Calculated properties

As measured, AgCNS (C2/c) has a band gap of 3.4 eV (powder, nanostructure, diffuse reflectance). At the GGA-PBEsol level, orthorhombic AgCNS (under uniaxial strain of -1% in the [001] direction) shows a computed band gap of 2.16 eV.
At the r2SCAN meta-GGA level, rhombohedral FeCu2Al4 [R-3m] (R-3m chemical order, 50% hetero-pairs) shows an energy relative to the R-3m order with 100% unlike pairs of 75.80 meV/atom.
According to GGA-PBEsol, cubic CuCr4AlSe8 [F-43m] has a largest spin moment on one atom of 2.753 μB.
According to PET-OMat-S (machine-learned potential), cubic AgInSn [F-43m] (remark: without LO-TO splitting) has a highest zone-center phonon of 120 cm⁻¹.
According to HSE06 hybrid DFT, tetragonal Cs2AgCuBr6 [I4/mmm] (remark: doubtful) has a computed band gap of 0.39 eV.
According to revPBE0, orthorhombic C3H5N3O8 [Cmc21] (-1% (001) biaxial strain) has a computed smallest direct gap of 6.447 eV.
At the GGA-PBEsol level, rhombohedral La4Zn2In [R-3m] shows a formation energy of -0.23 eV per atom.
At the r2SCAN meta-GGA level, hexagonal TiCo3B2 [P6/mmm] shows a density of 7.113 g/cm³, a mean distance to the nearest neighbour of 2.129 Å, a lattice constant a of 4.786 Å, a lattice constant c of 2.899 Å and a mean distance from the Ti site to its 20 nearest neighbours of 2.797 Å.
At the HSE06 hybrid DFT level, rhombohedral H4MnAs3NS6 [R3] (+0.75% (0001) biaxial strain) shows an electron effective mass of 0.90 electron masses.
According to r2SCAN meta-GGA, trigonal Pd2Ni [P-3m1] has a density of states within about 0.2 eV of the Fermi level of 0.824 states/eV per atom, a mean Fermi velocity of 3.933 10⁵ m/s, a spin polarisation near the Fermi level of -69.48 % and a largest spin moment on one atom of 1.115 μB.
According to GGA-PBEsol, MnFe3N4 [Pc] (remark: doubtful: the average over energy may be far from the value at the Fermi level itself, and can even change the other way) has a density of states within about 0.4 eV of the Fermi level of 0.719 states/eV per atom.
According to HSE06 hybrid DFT, monoclinic PdGa2F8 [C2/m] has a computed smallest direct gap of 2.855 eV.